DFT results

Task: estimate the PBE+U result for NaBaFeO3 [Cmce].
Answer: largest on-site spin moment 4.110 μ_B

Q: What does hybrid DFT (HSE06) give for KLaRu2O6 [Imm2] (remark: doubtful: a missing or small moment may come from starting with too little spin, or none)?
A: The largest on-site spin moment is 0.003 μ_B.

Q: What does DFT (r2SCAN) give for tetragonal Tl4MnF7 [I-4m2]?
A: The largest on-site spin moment is 3.780 μ_B.

Q: What does PBE+U give for monoclinic Ag2MnC2O6 [P21/c]?
A: The largest on-site spin moment is 4.640 μ_B.

Task: estimate the DFT (PBE) result for orthorhombic Pb2TiRuO6 [Pmm2] (+0.8% biaxial strain in the (001) plane).
Answer: largest on-site spin moment 0.406 μ_B, strain energy Es 0.973 meV per atom and average of the two in-plane principal stresses (tension taken as positive) 1.556 GPa

Task: estimate the DFT (PBE) result for hexagonal MgMn6Ge6 [P6/mmm].
Answer: largest on-site spin moment 2.150 μ_B
In the lab, it shows an ordered moment of 2.02 μB (for Mn, 1.4 K, neutron powder diffraction).

Task: estimate the PBE+U result for tetragonal Cs2Rb4Co2O5 [P42/mnm].
Answer: largest on-site spin moment 2.520 μ_B

Q: What does PBE+U give for monoclinic CoHfTa2O8 [P2]?
A: The largest on-site spin moment is 2.740 μ_B.

Task: estimate the DFT (PBEsol) result for a sheet of VOBrI (on the lattice of NbOBrI).
Answer: largest on-site spin moment 0.701 μ_B

Q: What does DFT (PBE) give for triclinic Mn4Al11 [P-1] (+3.6% biaxial strain in the (100) plane, other dimensions held) (remark: doubtful)?
A: The largest on-site spin moment is 1.945 μ_B, the strain energy Es is 28.62 meV per atom and the average of the two in-plane principal stresses (tension taken as positive) is 7.740 GPa.

Q: What does DFT (LDA) give for orthorhombic MgMnSSe [Pmm2] (on the lattice of MgZnSSe)?
A: The largest on-site spin moment is 4.647 μ_B.

Q: What does revPBE give for orthorhombic ZrCr3N4 [Cmmm]?
A: The largest on-site spin moment is 2.687 μ_B.

Task: estimate the DFT (PBEsol) result for cubic NdMnO3 [Pm-3m] (remark: not the ground state).
Answer: largest on-site spin moment 3.084 μ_B
Experiment gives NdMnO3 (Pnma) an ordered moment of 3.22 μB (for Mn, 1.5 K, neutron powder diffraction).

Task: estimate the DFT (PBE) result for monoclinic Nb4V2BC4 [C2/m].
Answer: largest on-site spin moment 0.000 μ_B

Task: estimate the PBE+U result for tetragonal MnCoNiF6 [P42nm].
Answer: largest on-site spin moment 4.670 μ_B

Q: What does DFT (PBEsol) give for hexagonal CsNiCl3 [P63/mmc] (-1.2% uniaxial strain along [0001])?
A: The largest on-site spin moment is 1.440 μ_B, the strain energy Es is 0.646 meV per atom and the uniaxial stress σ (positive in tension) is -0.636 GPa.
Experiment gives unstrained CsNiCl3 (P63/mmc) an ordered moment of 1.05 μB (for Ni, extrapolated to 0 K).

Q: What does PBE+U give for rhombohedral Bi2FeAlO6 [R3] (+2% biaxial strain in the (0001) plane, other dimensions held) (remark: not the ground state)?
A: The largest on-site spin moment is 4.129 μ_B.

Task: estimate the DFT (PBEsol) result for monoclinic Hf2TiVO8 [Pm].
Answer: largest on-site spin moment 0.695 μ_B

Task: estimate the hybrid DFT (HSE06) result for trigonal Mo3ReS5Se3 [P3m1].
Answer: largest on-site spin moment 0.533 μ_B

Q: What does DFT (r2SCAN) give for cubic Hg2VO4 [Fd-3m]?
A: The largest on-site spin moment is 0.000 μ_B.

Q: What does DFT (PBE) give for orthorhombic VMoNiGa2 [Cmce]?
A: The largest on-site spin moment is 0.000 μ_B.

Q: What does PBE+D3(BJ) give for trigonal NbRe3S6Se2 [P3m1] (remark: doubtful)?
A: The largest on-site spin moment is 0.158 μ_B.

Q: What does DFT (r2SCAN) give for rhombohedral Fe3SO6 [R3]?
A: The largest on-site spin moment is 3.890 μ_B.

Task: estimate the rev-vdW-DF2 result for monoclinic MnCl2 [C2/m] (-3% biaxial strain in the (001) plane, other dimensions held).
Answer: largest on-site spin moment 4.374 μ_B, strain energy Es 12.20 meV per atom and average of the two in-plane principal stresses (tension taken as positive) -2.787 GPa

Q: What does DFT (PBEsol) give for trigonal MnZnO2 [P3m1] (spins alternating (0001) planes)?
A: The largest on-site spin moment is 4.319 μ_B and the E − EFM (FM-initialized reference) is -3.04 meV per Mn atom.

Task: estimate the PBE+D3(BJ) result for hexagonal WReSe2Te2 [P-6m2] (remark: doubtful).
Answer: largest on-site spin moment 0.002 μ_B

Q: What does hybrid DFT (HSE06) give for orthorhombic BaCuO2 [Pmma]?
A: The largest on-site spin moment is 0.667 μ_B.

Q: What does hybrid DFT (HSE06) give for tetragonal Nd2NiO4 [I4/mmm] (remark: doubtful: the run may have ended in a false, metastable or unconverged electronic or spin state)?
A: The largest on-site spin moment is 2.810 μ_B.
Measurements on Nd2NiO4 (P42/ncm) find an ordered moment of 3.2 μB (for Nd, at 1.5 K, by neutron diffraction, on a polycrystal).

Q: What does DFT (PBE) give for monoclinic KCrP2O7 [C2] (on the lattice of KCrAs2O7)?
A: The largest on-site spin moment is 3.130 μ_B.

Task: estimate the PBE+U result for monoclinic Ag4Cr3NiO8 [P2/m].
Answer: largest on-site spin moment 2.960 μ_B

Task: estimate the DFT (PBEsol) result for Y2Mn2O7 [Fd-3m] (-0.75% biaxial strain in the (001) plane).
Answer: largest on-site spin moment 2.767 μ_B, strain energy Es 1.636 meV per atom and average of the two in-plane principal stresses (tension taken as positive) -2.941 GPa

Task: estimate the DFT (r2SCAN) result for cubic perovskite EuNbO3.
Answer: largest on-site spin moment 6.550 μ_B